Computed values

crystal & space group & system & method & remark & formation energy [eV/atom] & expt. \\
\hline
BeAl6O10 & P21/c, monoclinic & - & revPBE+D3 & - & -2.9 & BeAl6O10 (phase not stated): formation enthalpy = -5624 kJ/mol (298 K) \\
chalcopyrite AgInSe2 & I-42d & - & BLYP & - & -0.5 & formation enthalpy = -241.8 kJ/mol \\
NiB & Cmcm, orthorhombic & - & optB88-vdW & - & -0.2 & formation enthalpy = -46 kJ/mol, or -0.2384 eV/atom (quoted from thermochemical reference data) \\
CaNb2O6 & Pbcn & - & PET-OMATPES (a learned potential that was trained on r2SCAN), at its own relaxed structure and not DFT's & - & -3.0 & formation enthalpy = -2664 kJ/mol (powder, 298.15 K) \\
NbBr5 & P-1 & - & rVV10 & - & -0.9 & NbBr5 (phase not stated): formation enthalpy = -565 kJ/mol, or -0.976 eV/atom \\
Ba4Ga4SnSe12 & P-421c, tetragonal & - & MS2 & - & -1.3 & - \\
K2Mo2O7 & P-1, triclinic & - & revPBE & it relaxed far from the starting structure & -2.0 & - \\
anti-CdI2-type Ta2C & - & - & r2SCAN+rVV10, corrected for spin-orbit coupling & - & -0.7 & formation enthalpy = -51 kcal/mol (298 K) \\
Cu3Au-type PtCu3 & - & - & r2SCAN, corrected for spin-orbit coupling & - & -0.1 & formation enthalpy = -43.2 kJ/mol \\
Na2SO3 & P-3, trigonal & - & vdW-DF-cx & - & -1.7 & formation enthalpy = -1100.8 kJ/mol (298 K) \\
Rb3Nb2AsSe11 & Cc & - & AM05 & - & -0.7 & - \\
Y5Pb3 & P63/mcm, hexagonal & - & r2SCAN0 & - & -0.8 & formation enthalpy = -535.2 kJ/mol (direct isoperibol calorimetry) \\
LiSrBO3 & P21/c, monoclinic & - & r2SCAN+D3 & - & -2.9 & - \\
Bi2Hg3S2Cl8 & C2/m, monoclinic & - & r2SCAN0 & - & -0.9 & - \\
BiTaO4 & Pnna, orthorhombic & - & r2SCAN+D3 & - & -2.4 & - \\
C15 TaV2 & Fd-3m, cubic & - & OFR2 & - & -0.1 & - \\
MnGa4 & Im-3m, cubic & - & r2SCAN+D4 & - & -0.1 & - \\
α-Sb5O7I & - & - & PBE+D3 & - & -1.2 & - \\
RuIn3 & P42/mnm, tetragonal & - & r2SCANh & - & -0.3 & - \\
cubic BaSnO3 & Pm-3m & - & HSE06, corrected for spin-orbit coupling & - & -2.2 & - \\
CsYTe3O8 & R-3, rhombohedral & - & PBEsol & - & -1.7 & - \\
YB4 & P4/mbm, tetragonal & - & LAK & - & -0.6 & formation enthalpy = -261.7 kJ/mol, or -0.5425 eV/atom (UB4 type, 298 K, reaction calorimetry with Pt) \\
C49 ZrSi2 & - & based on the r2SCAN crystal structure & RPA & from hcp Zr & -0.6 & formation enthalpy = -159.4 kJ/mol (orthorhombic, 298 K) \\
CuSO4·5H2O & P-1 & - & LAK & - & -1.2 & formation enthalpy = -544.45 kcal/mol for CuSO4(H2O)5 (chalcanthite, 298 K) \\
C15 NbCo2 & Fd-3m & - & rev-vdW-DF2 & - & -0.2 & formation enthalpy = -13.7 kcal/mol (298 K) \\
C15 TmPt2 & - & - & PBEsol & - & -1.1 & - \\
C11b MoSi2 & - & - & revPBE+D3 & - & -0.7 & formation enthalpy = -31.48 kcal/mol (298 K) \\
Li2In2GeSe6 & Cc & - & MS2 & - & -0.7 & - \\
L21 Pd2TiIn & - & based on the r2SCAN crystal structure & RPA & from hcp Ti and fcc In & -0.7 & - \\
demicheleite-(Cl) (BiSCl) & Pnma, orthorhombic & - & rev-vdW-DF2 & - & -0.8 & formation enthalpy = -207.5 kJ/mol (powder, 298 K, decomposition pressure measurements) \\
rutile MnF2 & P42/mnm, tetragonal & - & vdW-DF-cx & - & -2.4 & formation enthalpy = -189 kcal/mol, or -2.73 eV/atom (single crystal, 298 K) \\
LiNb3O8 & P21/c, monoclinic & - & r2SCAN & - & -2.9 & - \\